macedonite (PbTiO₃) / HSE06 hybrid DFT / theoretical direct gap Eg,dir: 3.566 eV
rhombohedral Li₂NbAsO₆ (R3) / HSE06@PBE / theoretical direct gap Eg,dir: 4.668 eV
alpha-SnCN₂H₅I₃ (Amm2), -1.5% uniaxial strain along [010] / HSE06@PBE / theoretical direct gap Eg,dir: 1.246 eV
baddeleyite-type TiO₂, +3% shear strain between [001] and [010] / PW91 / theoretical direct gap Eg,dir: 2.314 eV; vs experiment: unstrained TiO2 (anatase, I41/amd): smallest direct gap = 3.5 eV
rhombohedral ordered Ge₀.₅Si₂.₅N₄ (R3̄m), at 3 GPa / PBE+D3(BJ) / theoretical direct gap Eg,dir: 2.435 eV
B1 AgBr / GW (G0W0@PBE) / theoretical direct gap Eg,dir: 3.727 eV; vs experiment: AgBr (phase not stated): smallest direct gap = 4.44 eV (4.2 K, exciton peak plus binding energy, optical absorption)
rhombohedral AuAlAsI (R3m) / HSE06 hybrid DFT / theoretical direct gap Eg,dir: 1.749 eV
tetragonal CuIn₅Se₈ (P4̄2m), +2% biaxial strain in the (001) plane / DFT (PBE) (remark: doubtful: the gap is so narrow that the bands may be crossed or inverted) / theoretical direct gap Eg,dir: 0.135 eV; vs experiment: CuIn5Se8 (P-42m): band gap = 1.32 eV (film)
zinc-blende Si₀.₅Ge₀.₅ / HSE03 / theoretical direct gap Eg,dir: 2.415 eV
CuAu-ordered Ga2AsP (P-4m2) / DFT (PBEsol) / theoretical direct gap Eg,dir: 0.725 eV; vs experiment: GaP0.5As0.5 (alloy, F-43m): smallest direct gap = 2.04 eV (polycrystal, 1e+17 carriers per cm³, 300 K, electroreflectance)
CdSiO3 (C2/m), at 6 GPa / AM05 / theoretical direct gap Eg,dir: 1.706 eV; vs experiment: CdSiO3 (P21/c) at ambient pressure: band gap = 5.1 eV (powder, 10 K, synchrotron UV-VUV luminescence excitation edge)
In2GaAlO6 (P-6m2), -0.75% biaxial strain in the (0001) plane / HSE06@PBE / theoretical direct gap Eg,dir: 3.876 eV
rhombohedral ordered RuGe₀.₂₅Si₀.₇₅ (R3), +2% biaxial strain in the (0001) plane / DFT-LDA (remark: doubtful: the gap is so narrow that the bands may be crossed or inverted) / theoretical direct gap Eg,dir: 0.252 eV
orthorhombic BaZrSe₃ (Pnma) / HSE06 hybrid DFT / theoretical direct gap Eg,dir: 1.055 eV
cubic LaAlO₃ (Pm3̄m), +1.6% biaxial strain in the (001) plane, other dimensions held / GW (G0W0@PBE) / theoretical direct gap Eg,dir: 4.829 eV; vs experiment: unstrained LaAlO3 (perovskite, R-3c): band gap = 5.6 eV
Y2ScGaN4 (R3m), on the lattice of Y2ScInN4 / HSE03 / theoretical direct gap Eg,dir: 2.267 eV
tetragonal Sr₂ZnN₂ (I4/mmm), +1% biaxial strain in the (100) plane / GLLB-SC / theoretical direct gap Eg,dir: 2.250 eV
Sr3HfTiO7 (I4mm), +1.5% uniaxial strain along [001], other dimensions held / DFT (PBE) / theoretical direct gap Eg,dir: 2.174 eV
rhombohedral BaTiO₃ / GW (G0W0@PBE) / theoretical direct gap Eg,dir: 4.640 eV; vs experiment: BaTiO3 (P4mm): smallest direct gap = 3.05 eV (298 K, optical absorption)
Cs2ClI (R-3m) / GW (G0W0@PBEsol) / theoretical direct gap Eg,dir: 6.360 eV
Pb6SSe2Te3 (C2) / LAK / theoretical direct gap Eg,dir: 1.086 eV
rhombohedral ordered Sn₀.₈Ge₀.₂S₀.₆Te₀.₄ (R3m), +1% biaxial strain in the (0001) plane / HSE06 hybrid DFT (remark: doubtful: the step to a band edge, which was taken from another method's bands, may not hold here) / theoretical direct gap Eg,dir: 0.262 eV
monoclinic LaAlSi₂O₇ (C2) / HSE06@PBE / theoretical direct gap Eg,dir: 6.678 eV
rhombohedral ordered In₀.₅Al₀.₅P₀.₅Sb₀.₃₇₅As₀.₁₂₅ (R3m), +0.5% biaxial strain in the (0001) plane / HSE06@PBE / theoretical direct gap Eg,dir: 0.763 eV